Compound	Space group	Theory	Remark	Result	measured
Sr3YFeN4	P21	DFT-r2SCAN	the magnetic order is undecided	largest atomic moment 2.00 μB; magnetisation 0.00 T; size of the spin polarisation at Fermi level 0.00 %; lead of parallel spins over the best other order -38 meV per magnetic atom	-
lithium nickel oxide	#88	r2SCAN+U	-	largest atomic moment 0.99 μB; magnetisation 0.00 T; lead of parallel spins over the best other order -3 meV per magnetic atom	-
Ti3Ta2NbMn6Ge5Si	#38	DFT-r2SCAN	-	largest atomic moment 3.23 μB; magnetisation 0.70 T; size of the spin polarisation at Fermi level 2 %; lead of parallel spins over the best other order 54 meV per magnetic atom	-
Li4Mg2CdNb2S9	#12	DFT-r2SCAN	-	largest atomic moment 0.58 μB; magnetisation 0.00 T; lead of parallel spins over the best other order -26.4 meV per magnetic atom	-
Zr8MnRu3O2	#166	DFT-r2SCAN	-	largest atomic moment 3.21 μB; magnetisation 0.00 T; size of the spin polarisation at Fermi level 0.00 %; lead of parallel spins over the best other order -51 meV per magnetic atom	-
Sc2VON2	#156	DFT-r2SCAN	the magnetic order is undecided	largest atomic moment 1.78 μB; magnetisation 0.00 T	-
VSbO4Se	#1	r2SCAN+U+rVV10	-	largest atomic moment 1.54 μB; magnetisation 0.00 T; lead of parallel spins over the best other order -5 meV per magnetic atom	-
Sm4EuNi3C	#59	DFT-r2SCAN	4f moments left out	largest atomic moment 7.39 μB; magnetisation 0.00 T; size of the spin polarisation at Fermi level 0.00 %; lead of parallel spins over the best other order -26 meV per magnetic atom	-
CoZnB	#63	DFT-r2SCAN	the magnetic order is undecided	largest atomic moment 0.80 μB; magnetisation 0.00 T; size of the spin polarisation at Fermi level 0.00 %; lead of parallel spins over the best other order -1 meV per magnetic atom	-
Sr7LaSc2V6O24	C2/m	DFT-r2SCAN	the magnetic order is undecided	largest atomic moment 0.73 μB; magnetisation 0.12 T; size of the spin polarisation at Fermi level 100 %; lead of parallel spins over the best other order 10 meV per magnetic atom	-
trivanadium pentoxide	#14	r2SCAN+U	-	largest atomic moment 1.46 μB; magnetisation 0.65 T; lead of parallel spins over the best other order 7.3 meV per magnetic atom	V3O5 (P2/c): ordered moment = 0.67 μB (for V, 1.5 K, neutron powder diffraction)
Rh3V2O10	#113	r2SCAN+rVV10	the magnetic order is undecided	largest atomic moment 0.24 μB; magnetisation 0.07 T; size of the spin polarisation at Fermi level 9 %	-
Ta2MnB2	#127	DFT-r2SCAN	-	largest atomic moment 1.36 μB; magnetisation 0.00 T; size of the spin polarisation at Fermi level 0.00 %; lead of parallel spins over the best other order -27 meV per magnetic atom	-
Cu6B12O25	#1	r2SCAN+U	the magnetic order is undecided	largest atomic moment 0.76 μB; magnetisation 0.12 T; lead of parallel spins over the best other order -2 meV per magnetic atom	-
Hf2NbFe	P4/nmm	DFT-r2SCAN	the magnetic order is undecided	largest atomic moment 1.58 μB; magnetisation 0.19 T; size of the spin polarisation at Fermi level 10 %; lead of parallel spins over the best other order 1 meV per magnetic atom	-
Ti3Mn6Al2Ge2	#166	DFT-PBEsol	the magnetic order is undecided	largest atomic moment 1.21 μB; magnetisation 0.29 T; size of the spin polarisation at Fermi level 93 %; lead of parallel spins over the best other order 2 meV per magnetic atom	-
molybdenum pentoxide	#52	r2SCAN+U	-	largest atomic moment 1.15 μB; magnetisation 0.00 T; lead of parallel spins over the best other order -4 meV per magnetic atom	-
IrVO3	#162	r2SCAN+U	-	largest atomic moment 0.83 μB; size of the spin polarisation at Fermi level 70 %	-
MnAl2Sn	#1	DFT-r2SCAN	-	largest atomic moment 3.40 μB; magnetisation 0.00 T; size of the spin polarisation at Fermi level 0.00 %; lead of parallel spins over the best other order -64 meV per magnetic atom	-
manganese orthogermanate	#122	DFT-HSE06	-	largest atomic moment 4.09 μB; magnetisation 0.00 T; lead of parallel spins over the best other order -57 meV per magnetic atom	-
Ta2MoO7	#8	r2SCAN+U	the magnetic order is undecided	largest atomic moment 1.09 μB; magnetisation 0.06 T; lead of parallel spins over the best other order -14 meV per magnetic atom	-
Mn2HfWO6	P1	r2SCAN+U	-	largest atomic moment 4.16 μB; magnetisation 0.78 T; lead of parallel spins over the best other order -54 meV per magnetic atom	-
SrTi3Au5	#11	DFT-r2SCAN	-	largest atomic moment 0.96 μB; magnetisation 0.00 T; size of the spin polarisation at Fermi level 0.00 %; lead of parallel spins over the best other order -10 meV per magnetic atom	-
Y2ZnNiSe5	#160	r2SCAN+rVV10	-	largest atomic moment 0.88 μB; magnetisation 0.01 T; size of the spin polarisation at Fermi level 6 %	-
Nb3Mn3ZnSi2	#62	DFT-r2SCAN	the magnetic order is undecided	largest atomic moment 3.23 μB; magnetisation 0.00 T; size of the spin polarisation at Fermi level 0.00 %; lead of parallel spins over the best other order -2 meV per magnetic atom	-
MnCo2AlGe2	#164	DFT-r2SCAN	-	largest atomic moment 3.51 μB; magnetisation 0.69 T; size of the spin polarisation at Fermi level 21 %; lead of parallel spins over the best other order 21 meV per magnetic atom	-
CoTi2WN5	Cm	DFT-HSE06	the magnetic order is undecided	largest atomic moment 1.03 μB; magnetisation 0.00 T; lead of parallel spins over the best other order -4 meV per magnetic atom	-
Au2IrO3	C2/m	DFT-r2SCAN	the magnetic order is undecided	largest atomic moment 0.12 μB; magnetisation 0.01 T; size of the spin polarisation at Fermi level 24 %; lead of parallel spins over the best other order 2 meV per magnetic atom	-
CrNbO5	#2	r2SCAN+U+rVV10	the magnetic order is undecided	largest atomic moment 1.93 μB; magnetisation 0.13 T; lead of parallel spins over the best other order 0.0 meV per magnetic atom	-
beta-nickel(II) pyrophosphate	-	r2SCAN+U	-	largest atomic moment 1.74 μB; magnetisation 0.00 T; lead of parallel spins over the best other order -4 meV per magnetic atom	-
VSi6C6HS2	#156	DFT-r2SCAN	the magnetic order is undecided	largest atomic moment 0.63 μB; magnetisation 0.04 T; size of the spin polarisation at Fermi level 9 %; lead of parallel spins over the best other order 0.0 meV per magnetic atom	-
CeYO3	#62	DFT-r2SCAN	the magnetic order is undecided	largest atomic moment 0.94 μB; magnetisation 0.15 T; lead of parallel spins over the best other order 0.0 meV per magnetic atom	-